optB88-vdW run on NaYGe2O6 (P4/mmm), at 4 GPa finished: mean atomic volume = 11 A^3/atom
LDA run on Hf2ZrTiO8 (P-42m), +0.75% uniaxial strain along [100] (remark: doubtful) finished: harmonic mean of the directional hole effective masses = 2.241 m_e
PBEsol run on Be2Zn3S3Se2 (R3m), -0.75% biaxial strain in the (0001) plane finished: lattice constant a = 3.692 Å, cell length c = 46.19 Å, density ρ = 4.279 g/cm³, mean nearest-neighbour (NN) spacing = 2.255 Å, shortest S nearest-neighbour distance = 2.215 Å, maximum distance from S to its first-shell neighbors = 2.317 Å
PBE run on ordered Ge0.625Si0.375 (Cm), -1% uniaxial strain along [010] finished: mean atomic volume = 22 A^3/atom
rSCAN run on AuCuIn8 (C222) (remark: doubtful: it includes the strain energy of another functional's geometry) finished: E_f = -0.1 eV/atom
MACE-MPA-0 (machine-learned potential) run on Au2AgSn (Amm2) finished: mean atomic volume = 20 A^3/atom
HSE06 run on TiPtS4 (P2/m) finished: calculated Eg^dir = 1.018 eV
PBEsol run on BaSrZr2O6 (Fm-3m), at 8 GPa finished: mean atomic volume = 14 A^3/atom
PBE+D3 run on BaPbSn2O6 (I-42m) finished: conduction-band effective mass = 0.56 m_e
HSE06@PBE run on WMoSe4 (P-6m2) finished: calculated Eg^dir = 1.775 eV [expt.: WMoSe4 (alloy, P63/mmc): smallest direct gap 1.56 eV (optical absorption at room temperature)]
PBE0 run on Al4PSbAs2 (I-4), +2.4% biaxial strain in the (001) plane finished: calculated band gap = 2.2 eV
PET-OMat-S (machine-learned potential) run on CSi9 (Imm2) finished: bulk modulus = 97 GPa
PBE run on Cu2InAlO4 (P-3m1) finished: bulk modulus = 138 GPa
PBEsol run on Pd5CoSn2 (Pmm2), at 2.5 GPa finished: electronic density of states at the Fermi level N(EF) = 0.639 states/eV per atom, spin polarization near the Fermi level = -40.45 %, maximum local spin moment = 1.642 Bohr magnetons
GFN1-xTB (tight binding) run on AuCu5I6 (P3m1) finished: harmonic mean of the directional hole effective masses = 1.005 m_e
PBE run on RhCo (R-3m) finished: net magnetic moment μ = 0.9 Bohr magnetons per atom
r²SCAN run on Li3Pb (Fm-3m), on the lattice of Li3Ga finished: calculated band gap = 0.0 eV
GFN1-xTB (tight binding) run on hexagonal diamond Si (P63/mmc), +1.6% uniaxial strain along [0001] (remark: without LO-TO splitting) finished: highest phonon wavenumber at q = 0 (without LO–TO splitting) = 434 1/cm [expt.: unstrained Si (4-layer polytype, P63/mmc): highest zone-centre phonon 516 cm⁻¹ (powder, Raman at room temperature)]
PBE run on Sr2HfZrO6 (P4/mmm) finished: lattice constant a = 5.879 Å, cell length c = 4.156 Å, density ρ = 6.254 g/cm³, mean nearest-neighbour (NN) spacing = 2.245 Å
CHGNet 0.3.0 (machine-learned potential) run on ScAg2In (Fm-3m) finished: frequency of the lowest Γ-point optical mode (negative values denote imaginary frequencies) = 72.34 1/cm
LDA run on RuCuAl2 (Cmmm) finished: mean atomic volume = 15 A^3/atom
PW91 run on wurtzite InN (P63mc), +3% biaxial strain in the (0001) plane finished: frequency of the lowest Γ-point optical mode (negative values denote imaginary frequencies) = 87.91 1/cm
MACE-MPA-0 (machine-learned potential) run on ordered Cd0.5Mg0.5Se (P3m1) finished: E_f = -0.9 eV/atom
PET-OMat-S+D3(BJ) (machine-learned potential) run on VSnS4 (P3m1) (remark: without LO-TO splitting) finished: highest phonon wavenumber at q = 0 (without LO–TO splitting) = 382 1/cm
PBEsol run on Pt4GeV (P-6m2) finished: mean atomic volume = 15 A^3/atom
PET-OMat-S (machine-learned potential) run on Ag2Ni3P (R-3m) finished: bulk modulus = 148 GPa
SevenNet-0 (machine-learned potential) run on GeBi2Te4 (I-4m2) finished: frequency of the lowest Γ-point optical mode (negative values denote imaginary frequencies) = -60.55 1/cm
PBEsol run on KAgBr2 (P-3m1) finished: E_f = -1.1 eV/atom
LDA run on GeSi2C2Sn (P3m1) finished: mean atomic volume = 15 A^3/atom
PBE run on KCuCrN2 (P-4m2), on the lattice of KCuWN2 finished: net magnetic moment μ = 0.4 Bohr magnetons per atom
PBEsol run on CdInAlO4 (R3m), +1.5% biaxial strain in the (0001) plane finished: lattice constant a = 3.370 Å, cell length c = 26.64 Å, density ρ = 6.048 g/cm³, mean nearest-neighbour (NN) spacing = 2.000 Å, shortest In nearest-neighbour distance = 2.186 Å, maximum distance from In to its first-shell neighbors = 2.225 Å
PBE+D3(BJ) run on CdGeS3 (R3m) finished: mean atomic volume = 20 A^3/atom